At the r²SCAN level, Fe4CoPtNi2 (P4/mmm) shows a mean density of states in a window of roughly ±0.2 eV centred on EF of 0.796 states/eV per atom, a spin polarisation of the electronic states near the Fermi level of -68.59 % and a largest atomic spin magnetic moment of 3.088 μB.
As measured, unstrained LaCrGe3 (hexagonal perovskite, P63/mmc) has an ordered moment of 1.4 μB (for Cr, 5 K, neutron powder diffraction). According to PW91, LaCrGe3 (P6_3/mmc) ((0001) in-plane biaxial strain of -3%, no out-of-plane cell relaxation) has a mean density of states in a window of roughly ±0.2 eV centred on EF of 0.335 states/eV per atom, a spin polarisation of the electronic states near the Fermi level of -56.86 % and a largest atomic spin magnetic moment of 1.608 μB.